DFT results

## L12 Fe3Pt (space group Pm-3m), at 3 GPa
RPBE results
V/N: 13.3 Å^3/atom
lab value: Fe3Pt (Pm-3m) at ambient pressure: volume = 14.49 Å³/atom (diffraction)

## Ru2TaSn (space group Fm-3m)
MACE-MPA-0 (machine-learned potential) results
V/N: 15.7 Å^3/atom

## GaNbS4 (space group P2/m), under biaxial strain of -0.5% in the (100) plane
PBE+D3(BJ) results
V/N: 19.3 Å^3/atom

## Sr2HfTiO6 (space group Fm-3m), under biaxial strain of +2.4% in the (111) plane
MACE-MPA-0 (machine-learned potential) results
V/N: 13.6 Å^3/atom

## 2H-silver nickel oxide (space group P6_3/mmc)
DFT-PBEsol results
V/N: 11.1 Å^3/atom
lab value: AgNiO2 (R-3m): volume = 11.45 Å³/atom (diffraction)

## elemental iron (space group I4/mmm), under biaxial strain of -0.5% in the (001) plane
MEAM (force field) results
V/N: 11.6 Å^3/atom
lab value: unstrained Fe (Im-3m): volume = 11.76 Å³/atom (298 K, diffraction)

## TaCuS2 (space group P6_3mc)
DFT-PBE results
V/N: 16.5 Å^3/atom

## GeSi2O6 (space group C222), -1.5% uniaxial strain along [001]
PET-OMAD-S+D3(BJ) (machine-learned potential) results
V/N: 14.5 Å^3/atom

## TiPtSe4 (space group P2/m)
DFT (LDA) results
V/N: 20.5 Å^3/atom

## zinc blende gallium monophosphide (space group F-43m), under biaxial strain of -1% in the (001) plane
GFN1-xTB (tight binding) results
V/N: 22.3 Å^3/atom
lab value: unstrained GaP (F-43m): volume = 20.24 Å³/atom (diffraction)

## BaSrRu2O6 (space group P4/mmm), under biaxial strain of -3% in the (001) plane
DFT-PBE results
V/N: 12.5 Å^3/atom

## nickelous bromide (space group R-3m), under biaxial strain of +1.6% in the (0001) plane
r2SCAN+rVV10 results
V/N: 23.9 Å^3/atom
lab value: unstrained NiBr2 (R-3m): volume = 24.21 Å³/atom (diffraction)

## GaAl6N7 (space group R3m), under 20 GPa
SevenNet-l3i5+D3(BJ) (machine-learned potential) results
V/N: 9.7 Å^3/atom

## RuFeTe2Se2 (space group P2/m)
DFT-PBE results
remark: doubtful
V/N: 20.2 Å^3/atom

## HfTi3Si4 (space group Pm), +2% uniaxial strain along [010]
DFT-PBE results
V/N: 15.7 Å^3/atom

## Mg2SnSiO6 (space group R3), +2.4% uniaxial strain along [0001]
DFT-PBE results
V/N: 10.5 Å^3/atom